Simulation summary

TiSiO4 (space group Pmmm), -3% biaxial strain in the (001) plane, other dimensions held by GGA-PBEsol (remark: without LO-TO splitting) => highest zone-center phonon 958 cm-1
orthorhombic ordered GaP0.5Sb0.5 (space group No. 26) by CAM-B3LYP => computed smallest direct gap 3.333 eV
tetragonal Sn2ZrPbO6 (space group No. 99), at 7.5 GPa by WC => computed band gap 1.77 eV
orthorhombic MnFe3B4 (space group No. 25) by DFT-LDA => density of states within about 0.2 eV of the Fermi level 0.732 states/eV per atom, spin polarisation near the Fermi level -40.65 %, shear modulus (Hill average) 155.8 GPa, Young's modulus (Hill average) 402.4 GPa, largest spin moment on one atom 1.290 μB, magnetocrystalline anisotropy (positive for an easy axis) -0.056 meV/atom
hexagonal BI3 (space group No. 176), at 8 GPa by PET-OMat-S+D3(BJ) (machine-learned potential) => volume 26.5 Å³/atom [experimental value: BI3 (P63/m) at ambient pressure: volume 38.96 Å³/atom (diffraction)]
Pb2S3 (space group P21/c), at 2 GPa by PET-OMat-S (machine-learned potential) => volume 26.5 Å³/atom
triclinic C5H7N11O6 (space group No. 2) by HSE06+D3(BJ) (remark: doubtful: the cell isn't fully relaxed) => computed smallest direct gap 3.171 eV, hole mass (harmonic mean over directions) 5.210 m_e
tetragonal Mg4ZrAg5 (space group No. 123), (110) biaxial strain, ε = +0.5% by vdW-DF3-opt1 => density of states within about 0.2 eV of the Fermi level 0.486 states/eV per atom